ThPt2Ge2 in P21/c, no spin | DFT-r2SCAN | cell volume per atom: 19.1 Å³ per atom
YLiSF<sub>2</sub> in No. 63 | DFT-r2SCAN | cell volume per atom: 13.2 Å³ per atom
magnesium tetrafluoroborate in No. 4 | DFT-r2SCAN | cell volume per atom: 12.9 Å³ per atom
Li<sub>3</sub>OF in No. 63 | DFT-r2SCAN | cell volume per atom: 8.2 Å³ per atom
CaMn2F6 in I4/mmm | r2SCAN+U | cell volume per atom: 12.2 Å³ per atom
sodium chromium bromide (NaCrBr<sub>3</sub>) in No. 62 | HSE06+D3 | cell volume per atom: 24.3 Å³ per atom
zirconium nitride chloride in No. 166 | rev-vdW-DF2 | cell volume per atom: 17.4 Å³ per atom; vs measured: volume = 17.29 Å³/atom (diffraction)
Zr3N3TeF in Cmcm | r2SCAN+rVV10 | cell volume per atom: 16.0 Å³ per atom
rubidium lithium scandium fluoride (Rb<sub>2</sub>LiScF<sub>6</sub>) in No. 225 | r2SCAN+rVV10 | cell volume per atom: 14.0 Å³ per atom
W4ReSi2B in I4/mcm | DFT-r2SCAN | cell volume per atom: 13.3 Å³ per atom
intermetallic YCd<sub>2</sub> in No. 129 | DFT-r2SCAN | cell volume per atom: 23.8 Å³ per atom; vs measured: YCd2 (P-3m1): volume = 24.09 Å³/atom (diffraction)
sodium calcium scandium fluoride (NaCaScF<sub>6</sub>) in No. 174 | DFT-r2SCAN | cell volume per atom: 11.1 Å³ per atom
rubidium manganese oxide (RbMnO<sub>2</sub>) in No. 31 | r2SCAN+U+rVV10 | cell volume per atom: 14.4 Å³ per atom
LuCuTe2 in P3m1 | r2SCAN+D4 | cell volume per atom: 27.0 Å³ per atom
BaB2C2 in I4/mcm | DFT-r2SCAN | cell volume per atom: 13.3 Å³ per atom
AlICl<sub>6</sub> in No. 4 | r2SCAN+rVV10 | cell volume per atom: 28.4 Å³ per atom; vs measured: volume = 28.75 Å³/atom (diffraction)
potassium gold chromium fluoride (KAu<sub>2</sub>CrF<sub>6</sub>) in No. 162 | r2SCAN+U | cell volume per atom: 20.7 Å³ per atom
cesium aluminum titanium oxide (CsAlTiO<sub>4</sub>) in No. 160 | DFT-r2SCAN | cell volume per atom: 19.8 Å³ per atom
HfClF<sub>3</sub> in No. 107 | DFT-r2SCAN | cell volume per atom: 19.1 Å³ per atom
gadolinium copper iodide (GdCu<sub>2</sub>I<sub>5</sub>) in No. 15 | DFT-r2SCAN | cell volume per atom: 35.1 Å³ per atom
ruthenium beryllium phosphide (RuBeP) in No. 129 | DFT-r2SCAN | cell volume per atom: 11.3 Å³ per atom
iron oxide (Fe<sub>7</sub>O<sub>12</sub>) in No. 204 | DFT-r2SCAN | cell volume per atom: 10.3 Å³ per atom
MnBa<sub>2</sub>TeO<sub>6</sub> in No. 225 | r2SCAN+U+rVV10 | cell volume per atom: 13.8 Å³ per atom; vs measured: volume = 13.91 Å³/atom (diffraction)
Ba<sub>3</sub>Tl<sub>2</sub>O<sub>5</sub>Br<sub>2</sub> in No. 139 | DFT-HSE06 | cell volume per atom: 21.1 Å³ per atom
BeMgSi<sub>2</sub>N<sub>4</sub> in No. 82 | DFT-PBE | cell volume per atom: 9.7 Å³ per atom
intermetallic Sc<sub>2</sub>Mn<sub>3</sub>Ru in No. 194 | DFT-r2SCAN | cell volume per atom: 16.3 Å³ per atom
Chevrel-phase Mo<sub>6</sub>LaSe<sub>8</sub> | DFT-r2SCAN | cell volume per atom: 21.3 Å³ per atom
intermetallic ZrCo<sub>2</sub>Be in No. 225 | DFT-r2SCAN | cell volume per atom: 12.7 Å³ per atom
rubidium potassium indium chloride (Rb<sub>2</sub>KInCl<sub>6</sub>) in No. 225 | r2SCAN+rVV10 | cell volume per atom: 31.3 Å³ per atom
intermetallic LiMg<sub>2</sub>PtIn<sub>2</sub> in No. 22 | DFT-PBE | cell volume per atom: 19.9 Å³ per atom
intermetallic ZrIrGa in No. 62 | DFT-PBE | cell volume per atom: 17.5 Å³ per atom
titanium vanadium carbide (Ti<sub>2</sub>VC<sub>2</sub>) in No. 70 | DFT-r2SCAN | cell volume per atom: 11.4 Å³ per atom